DFT results

1. Hg4Mg2Se5S (P1): TASK theoretical electronic band gap 1.14 eV
2. Ga4Zr2Hf (Immm): hybrid DFT (HSE06) theoretical electronic band gap 0.00 eV
3. InAl2GaSb3As (Pm): hybrid DFT (HSE06) theoretical electronic band gap 0.19 eV
4. ordered Nb0.8Ta0.2C (I4/m): HSEsol+SOC theoretical electronic band gap 0.00 eV
5. CrTe2 (Pnnm), biaxially strained by -1% in the (001) plane: OFR2 (remark: not the ground state) theoretical electronic band gap 0.00 eV
6. C4H11NO2Se (Pmn21): HSE06+D3 theoretical electronic band gap 5.81 eV
7. TiCo2Si6 (P-3m1), -3% biaxial strain in the (11-20) plane: DFT (r2SCAN) theoretical electronic band gap 0.00 eV
8. C4H4N8O2 (P21/c), uniaxial strain ε = +2.4% along [001]: rVV10 theoretical electronic band gap 2.09 eV
9. VPt4Si5 (P3m1), +1.6% biaxial strain in the (0001) plane: hybrid DFT (HSE06) theoretical electronic band gap 0.00 eV
10. V2Ag2MgBaO8 (P-3), +1.6% uniaxial deformation along [0001], cell otherwise fixed: TASK theoretical electronic band gap 3.60 eV
11. TiSiO4 (I41/a), +4.5% uniaxial deformation along [110], cell otherwise fixed: hybrid DFT (HSE06) theoretical electronic band gap 3.88 eV
12. AlNa2H5 (P4/mmm), biaxially strained by +3.6% in the (110) plane: hybrid DFT (HSE06) theoretical electronic band gap 2.81 eV
13. WLi6O6 (R-3), at the lattice parameters of Li6UO6: DFT (LDA) theoretical electronic band gap 3.26 eV
14. Sn6CuLa2 (Amm2), biaxially strained by +1% in the (001) plane: DFT (r2SCAN) theoretical electronic band gap 0.00 eV
15. orthorhombic CuGeO3 (Pmma), under +4.5% shear between [001] and [100]: r2SCAN+D3(BJ) (remark: doubtful) theoretical electronic band gap 0.93 eV; vs observed: unstrained CuGeO3 (orthorhombic chain germanate, Pmma): band gap 3.5 eV (optical absorption)
16. ordered Ga0.6Al0.4As0.8Sb0.2 (Cm), at the lattice parameters of Ga3Al2P4Sb: DFT-PBEsol theoretical electronic band gap 0.80 eV